{"compound": "PbCdBr₄", "space_group": "P2/m, no. 10", "method": "rev-vdW-DF2", "volume [Å³ per atom]": 32}
{"compound": "SnGeSi₂O₈", "space_group": "Pmmm, no. 47", "method": "SevenNet-0 (machine-learned potential)", "volume [Å³ per atom]": 10}
{"compound": "In₄Se₃S", "space_group": "Pm3̄m, no. 221", "method": "r2SCAN", "volume [Å³ per atom]": 25}
{"compound": "alpha-GeSe", "space_group": "Pnma", "method": "LDA", "volume [Å³ per atom]": 22, "expt.": "volume = 22.57 Å³/atom (diffraction)"}
{"compound": "CrSn₂", "space_group": "P6₄22, no. 181", "method": "SevenNet-0 (machine-learned potential)", "volume [Å³ per atom]": 22, "expt.": "CrSn2 (Fddd): volume = 19.60 Å³/atom (diffraction)"}
{"compound": "monoclinic indium monoselenide", "method": "PBE+D3(BJ)", "volume [Å³ per atom]": 26}
{"compound": "Ir₂PdNiSi₃Ge", "space_group": "Pm, no. 6", "method": "LDA", "volume [Å³ per atom]": 14}
{"compound": "NiPtMn₂", "space_group": "I4/mmm, no. 139", "method": "PBE", "remark": "not the ground state", "volume [Å³ per atom]": 14}
{"compound": "NiPtAg₆Cu₈", "space_group": "Pm, no. 6", "method": "EAM (force field)", "volume [Å³ per atom]": 14}
{"compound": "Cd₅S₄Se", "space_group": "Imm2, no. 44", "method": "PBEsol", "volume [Å³ per atom]": 25}
{"compound": "InAl2GaO6", "space_group": "Cm", "method": "PBE", "volume [Å³ per atom]": 11}
{"compound": "K₃Cl₂Br", "space_group": "Immm, no. 71", "method": "SevenNet-l3i5 (machine-learned potential)", "volume [Å³ per atom]": 34}
{"compound": "HgZnSeS", "space_group": "R3m, no. 160", "method": "PBE", "volume [Å³ per atom]": 25}
{"compound": "Fe₂CoNi", "space_group": "P4/mmm, no. 123", "method": "EAM (force field)", "volume [Å³ per atom]": 11}
{"compound": "Sc₄AlGaN₆", "space_group": "C2/m, no. 12", "method": "r2SCAN", "volume [Å³ per atom]": 11}
{"compound": "In₂SeS", "space_group": "P3m1, no. 156", "method": "r²SCAN+D3(BJ)-ATM", "volume [Å³ per atom]": 28}
{"compound": "Bi₂Sb₂S₃TeSe₂", "space_group": "Cm, no. 8", "method": "LDA", "volume [Å³ per atom]": 26}
{"compound": "D0a MoNi₃", "method": "PW91", "volume [Å³ per atom]": 12, "expt.": "volume = 11.90 Å³/atom (diffraction)"}
{"compound": "cobalt aluminide (CoAl)", "space_group": "R3̄m, no. 166", "method": "CHGNet 0.3.0 (machine-learned potential)", "volume [Å³ per atom]": 13}
{"compound": "PdPtSbI", "space_group": "P3m1, no. 156", "method": "PBE", "volume [Å³ per atom]": 23}
{"compound": "TiV₃Pd₄Si₄", "space_group": "Pm, no. 6", "method": "SevenNet-l3i5 (machine-learned potential)", "volume [Å³ per atom]": 14}
{"compound": "Cd2Hg2MgZnTe6", "space_group": "C2", "method": "MACE-MPA-0 (machine-learned potential)", "volume [Å³ per atom]": 35}
{"compound": "B2 TiZn", "space_group": "Pm3̄m, no. 221", "method": "PBEsol", "volume [Å³ per atom]": 15}
{"compound": "Mo₂SSe₃", "space_group": "P2₁/m, no. 11", "method": "PBE+D3(BJ)", "volume [Å³ per atom]": 19}